Au₃Zr (space group Pmmn, no. 59); LDA; computed bandgap energy 0.0 eV
SrAuAs (space group P-6m2), at 1 GPa; vdW-DF3-opt2; computed bandgap energy 0.0 eV
graphite (C) (space group P63/mmc), +0.75% uniaxial strain along [1-100]; SCC-DFTB+LJ (tight binding); computed bandgap energy 0.0 eV [measured: unstrained C (graphite, P63/mmc): band gap 0.0 eV (0 K)]
CuCaF₆ (space group C2/m, no. 12); MS-PBEl; computed bandgap energy 0.0 eV
Sn₃Cd₄S₂Te₅ (space group Cm, no. 8), using the Pb₄Sn₃S₂Te₅ cell parameters; GGA-PBEsol; computed bandgap energy 0.3 eV
In3GaN4 (space group R-3m), at 2.5 GPa; optB88-vdW; computed bandgap energy 0.5 eV
C18H12Br4 (space group P-1), +2.4% biaxial strain in the (001) plane; M06-HF; computed bandgap energy 6.8 eV
Ni₄Mn₂NbTa (space group P4/mmm, no. 123), uniaxially strained by +1% along [001], zero transverse strain; PBEsol+DMFT; computed bandgap energy 0.0 eV
magnesium oxide; GW (G₀W₀@HSE06); computed bandgap energy 8.0 eV [measured: band gap 7.8 eV]
bismuth oxyfluoride (space group R3̄m, no. 166); HSE06+D3(BJ); computed bandgap energy 4.0 eV [measured: BiOF (P4/nmm): band gap 3.4 eV]
PbPd₅As (space group P4/mmm, no. 123), using the Pd₅PbP cell parameters; HSE06; computed bandgap energy 0.0 eV
Cr₃B₄ (space group Immm, no. 71), under 12 GPa; LDA; computed bandgap energy 0.0 eV [measured: Cr3B4 (Immm) at ambient pressure: band gap 0 eV (metallic, no gap)]
FeZrC₂ (space group P4/nmm, no. 129); HSE06; computed bandgap energy 0.0 eV
Hg₂SnZn₃S₆ (space group P1, no. 1), -1.2% [100] uniaxial strain; HSE06; computed bandgap energy 1.3 eV
cesium hexafluoroiridate(IV) (space group Fm3̄m, no. 225), +3% (111) biaxial strain; r²SCAN; computed bandgap energy 0.0 eV
Pb4GeSi7 (space group P3m1), on the lattice of Sn4GeSi7; HSE06; computed bandgap energy 0.0 eV
AlPtLi₂ (space group F4̄3m, no. 216); HSE06; computed bandgap energy 0.0 eV
PbCu₇ (space group Fm3̄m, no. 225); HSE06; computed bandgap energy 0.0 eV
Pt2Ag3 (space group I4/mmm); rev-vdW-DF2+SOC; computed bandgap energy 0.0 eV
SnSc6Te10 (space group R-3m), +3% biaxial strain in the (0001) plane; M08-HX; computed bandgap energy 2.9 eV
ReCs₃H₆ (space group Fm3̄m, no. 225); GGA-PBEsol; computed bandgap energy 0.0 eV
CoCuAl2 (space group I4/mmm), -1% uniaxial strain along [110]; TM; computed bandgap energy 0.0 eV
InPd₆Gd₂ (space group P3̄m1, no. 164), +1.5% [0001] uniaxial strain; HSE06; computed bandgap energy 0.0 eV
Rh5CuAl6 (space group Cmmm); HSE12; computed bandgap energy 0.0 eV